At the a learned potential, harmonic, on a structure that the potential relaxed and DFT didn't level, silver bismuth sulfide (Ag₄₇BiS₂₄) [No. 38] shows a frequency of the softest zone-centre optic mode with a machine-learning interatomic potential (negative when imaginary) of 13 cm^-1, an ω_max(Γ) (MLIP, no LO-TO splitting) of 347 cm^-1, a MLIP-predicted frequency of the softest cell-doubling mode (negative for an unstable mode) of -21 cm^-1, a MLIP minimum phonon frequency ω_min (negative if imaginary, otherwise 0) of -21 cm^-1 and a phonon ω_max (MLIP) of 352 cm^-1.

At the a learned potential, harmonic, on a structure that the potential relaxed and DFT didn't level, scandium vanadium carbide (Sc₆V₂₄C₂₅) [No. 12] shows a frequency of the softest zone-centre optic mode with a machine-learning interatomic potential (negative when imaginary) of 164 cm^-1, an ω_max(Γ) (MLIP, no LO-TO splitting) of 793 cm^-1, a MLIP-predicted frequency of the softest cell-doubling mode (negative for an unstable mode) of 91 cm^-1, a MLIP minimum phonon frequency ω_min (negative if imaginary, otherwise 0) of 0 cm^-1, a phonon ω_max (MLIP) of 793 cm^-1 and an average vibrational frequency calculated with a machine-learned force field of 445 cm^-1.

Experimentally, TiO2 (I41/amd) has a highest zone-centre phonon of 639 cm⁻¹ (anatase, powder, Raman). At the a learned potential, harmonic, on a structure that the potential relaxed and DFT didn't level, anatase (titanium dioxide) shows a frequency of the softest zone-centre optic mode with a machine-learning interatomic potential (negative when imaginary) of 117 cm^-1, an ω_max(Γ) (MLIP, no LO-TO splitting) of 650 cm^-1, a MLIP-predicted frequency of the softest cell-doubling mode (negative for an unstable mode) of 71 cm^-1, a MLIP minimum phonon frequency ω_min (negative if imaginary, otherwise 0) of 0 cm^-1, a phonon ω_max (MLIP) of 905 cm^-1 and an average vibrational frequency calculated with a machine-learned force field of 398 cm^-1.

At the a learned potential, harmonic, on a structure that the potential relaxed and DFT didn't level, CaAgPO₄ [No. 63] shows a frequency of the softest zone-centre optic mode with a machine-learning interatomic potential (negative when imaginary) of 47 cm^-1, an ω_max(Γ) (MLIP, no LO-TO splitting) of 1100 cm^-1, a MLIP-predicted frequency of the softest cell-doubling mode (negative for an unstable mode) of -18 cm^-1, a MLIP minimum phonon frequency ω_min (negative if imaginary, otherwise 0) of -18 cm^-1 and a phonon ω_max (MLIP) of 1156 cm^-1.

At the a learned potential, harmonic, on a structure that the potential relaxed and DFT didn't level, Ge₃Se₄Br₄ [No. 115] shows a frequency of the softest zone-centre optic mode with a machine-learning interatomic potential (negative when imaginary) of -6 cm^-1, an ω_max(Γ) (MLIP, no LO-TO splitting) of 351 cm^-1, a MLIP-predicted frequency of the softest cell-doubling mode (negative for an unstable mode) of 7 cm^-1 and a phonon ω_max (MLIP) of 351 cm^-1.

According to a learned potential, harmonic, on a structure that the potential relaxed and DFT didn't, orthorhombic lithium gallium selenide has a frequency of the softest zone-centre optic mode with a machine-learning interatomic potential (negative when imaginary) of 53 cm^-1, an ω_max(Γ) (MLIP, no LO-TO splitting) of 374 cm^-1, a MLIP-predicted frequency of the softest cell-doubling mode (negative for an unstable mode) of 42 cm^-1, a MLIP minimum phonon frequency ω_min (negative if imaginary, otherwise 0) of 0 cm^-1, a phonon ω_max (MLIP) of 389 cm^-1 and an average vibrational frequency calculated with a machine-learned force field of 205 cm^-1.

According to a learned potential, harmonic, on a structure that the potential relaxed and DFT didn't, Be₃₁InPTe₃₁ [No. 1] has a frequency of the softest zone-centre optic mode with a machine-learning interatomic potential (negative when imaginary) of 54 cm^-1, an ω_max(Γ) (MLIP, no LO-TO splitting) of 590 cm^-1, a MLIP-predicted frequency of the softest cell-doubling mode (negative for an unstable mode) of 30 cm^-1, a MLIP minimum phonon frequency ω_min (negative if imaginary, otherwise 0) of 0 cm^-1, a phonon ω_max (MLIP) of 591 cm^-1 and an average vibrational frequency calculated with a machine-learned force field of 288 cm^-1.

According to a learned potential, harmonic, on a structure that the potential relaxed and DFT didn't, WB₆O₁₂ [No. 148] has a frequency of the softest zone-centre optic mode with a machine-learning interatomic potential (negative when imaginary) of 91 cm^-1, an ω_max(Γ) (MLIP, no LO-TO splitting) of 1469 cm^-1, a MLIP-predicted frequency of the softest cell-doubling mode (negative for an unstable mode) of 50 cm^-1, a MLIP minimum phonon frequency ω_min (negative if imaginary, otherwise 0) of 0 cm^-1, a phonon ω_max (MLIP) of 1585 cm^-1 and an average vibrational frequency calculated with a machine-learned force field of 645 cm^-1.